Calculated properties

gallium chromium oxide (Ga2CrO5) in P2/m | r2SCAN+U+rVV10 (remark: the magnetic order is undecided) | net magnetization 0.25 μ_B/atom
L10 CuNi in P4/mmm | r2SCAN+DMFT at 600 K with a fixed double counting, paramagnetic | DMFT bandgap Eg in the PM phase 0.0 eV | largest equal-time local moment along one axis in DMFT 0.95 μ_B | largest long-lived local moment along one axis in paramagnetic DMFT 0.19 μ_B
zirconia in P4_2/nmc | hybrid DFT (HSE06) | volume per atom 11.2 Å3/atom; vs expt.: volume 11.13 Å³/atom (diffraction)
LaNbV2Se5 in P1 | r2SCAN+rVV10 | ΔEf -1.35 eV per atom
Ti3Cr2PdGe3 in Amm2, double counting: fixed, kelvin: 600 | PBEsol+DMFT at 600 K with a fixed double counting, paramagnetic | DMFT bandgap Eg in the PM phase 0.0 eV | DMFT mass enhancement 1.70 | DMFT-calculated electronic heat capacity coefficient per f.u. 30.7 mJ/(mol K²) | long-time local moment from DMFT 1.00 μ_B | equal-time local moment from DMFT 2.33 μ_B
CuAg2SbO4 in P2/c | r2SCAN+rVV10 | volume per atom 13.4 Å3/atom
LiSbF6 in R-3 | diffusion Monte Carlo on cohesion (with LDA's fixed nodes, against r2SCAN) | diffusion Monte Carlo correction to the cohesive energy 0.06 eV per atom
Ca-Sn-Bi compound Ca4SnBi4 in Pa-3 | the learned potential PET-MAD, at its own relaxed structure and not DFT's | volume after relaxation with a machine learning potential 34.33 Å3/atom | formation energy from a machine learning potential at its own optimized geometries -0.532 eV per atom | MLIP energy above competing phases (MLIP-relaxed structures) 302 meV atom⁻¹
GaAuSiF6 in P-42_1m | DFT (r2SCAN) | D_calc 4.69 g cm⁻³ | energy above the lowest-energy combination of other phases 102 meV atom⁻¹ | cohesive energy per atom 4.45 eV per atom
tungsten manganese boride (W2MnB2) in Cmmm | DFT (r2SCAN) | net magnetization 0.00 μ_B/atom
Ti2RuSi in Cmcm | DFT (r2SCAN) | volume per atom 14.7 Å3/atom
Cr9Cd3TeS15 in Pm | hybrid DFT (HSE06) | calculated minimum vertical gap between the valence and conduction bands 1.29 eV
lanthanum gallium oxide (LaGa3O3) in Pmma | DFT (r2SCAN) | net magnetization 0.00 μ_B/atom
scandium(III) sulfide(012) slab in Fddd | r2SCAN+rVV10 | surface energy per unit area 0.83 J m-2
sodium bismuth tin oxide (Na11BiSn4O16) in P2 | r2SCAN+rVV10 | D_calc 5.11 g cm⁻³ | energy above the lowest-energy combination of other phases 31 meV atom⁻¹ | cohesive energy per atom 4.17 eV per atom
Bi2NiTcO6 in R3 | r2SCAN+rVV10, by a search for non-collinear orders | net moment μ_net with unconstrained spin directions 1.00 μB per formula unit